Simulation summary

Within DFT-PBEsol, CdTe (remark: without LO-TO splitting) is found to have a top optical phonon of 143 cm-1. As measured, it has a highest zone-centre phonon of 141 cm⁻¹ (Raman scattering).

Within DFT-PBEsol, rutile MgF2 (P42/mnm) (-2.4% biaxial strain in the (001) plane) (remark: without LO-TO splitting) is found to have a top optical phonon of 532 cm-1. Measurements on unstrained MgF2 (P42/mnm) find a highest zone-centre phonon of 515 cm⁻¹ (polarized Raman scattering at room temperature).

Within DFT (LDA), a freestanding sheet of HfSSe (in-plane strain: +2.25%, biaxial) (remark: without LO-TO splitting) is found to have a top optical phonon of 299 cm-1.

anti-Ruddlesden-Popper Sr₄Sb₂O (I4/mmm, No. 139) was studied in DFT-PBEsol (remark: without LO-TO splitting), where its top optical phonon equals 301 cm-1.

Within PET-OMat-S (machine-learned potential), Au3Sn (Fm-3m) (remark: without LO-TO splitting) is found to have a top optical phonon of 96 cm-1.

cubic perovskite KNiF₃ ((001) plane strained biaxially by -0.8%) was studied in DFT-PBEsol (remark: doubtful; without LO-TO splitting), where its top optical phonon equals 490 cm-1. As measured, unstrained KNiF3 (Pm-3m) has a highest zone-centre phonon of 447.5 cm⁻¹ (infrared reflectivity fit).

Within PET-OMat-S (machine-learned potential), Cu₂SnWO₆ (R3̄, No. 148) (remark: without LO-TO splitting) is found to have a top optical phonon of 741 cm-1.

rock salt CdS (Fm3̄m, No. 225) was studied in DFT (LDA) (remark: without LO-TO splitting), where its top optical phonon equals 144 cm-1. As measured, CdS (F-43m) has a highest zone-centre phonon of 246 cm⁻¹ (film, 4.1 nm, 100 K, in situ resonant Raman).

B1 LiCl ((001) plane strained biaxially by +2%) was studied in r2SCAN+D3(BJ) (remark: doubtful; without LO-TO splitting), where its top optical phonon equals 212 cm-1. When LiCl (Fm-3m) is measured, the highest zone-centre phonon is 201 cm⁻¹ (film, far-infrared transmission).

perovskite MgCNi₃ was studied in MACE-MPA-0 (machine-learned potential) (remark: without LO-TO splitting), where its top optical phonon equals 503 cm-1.

Within PET-OMat-S (machine-learned potential), Hg₂ZnTe₃ (C2, No. 5) (+2% equibiaxial strain in (100), other strain components zero) (remark: without LO-TO splitting) is found to have a top optical phonon of 178 cm-1.

TiZrCN (P4/mmm) (+3% uniaxial strain along [100]) was studied in DFT (LDA) (remark: without LO-TO splitting), where its top optical phonon equals 610 cm-1.

BaSrZr₂O₆ (Amm2, No. 38) was studied in rigid-ion Morse (force field) (remark: doubtful; without LO-TO splitting), where its top optical phonon equals 871 cm-1.

Na₃In₂F₅ (I4/mmm, No. 139) was studied in SevenNet-l3i5 (machine-learned potential) (remark: without LO-TO splitting), where its top optical phonon equals 380 cm-1.

A sheet of Bi2Te3 was studied in DFT (LDA) (remark: without LO-TO splitting), where its top optical phonon equals 151 cm-1.

Ga₅P₃As₂ (R3m, No. 160) was studied in SevenNet-l3i5 (machine-learned potential) (remark: without LO-TO splitting), where its top optical phonon equals 341 cm-1.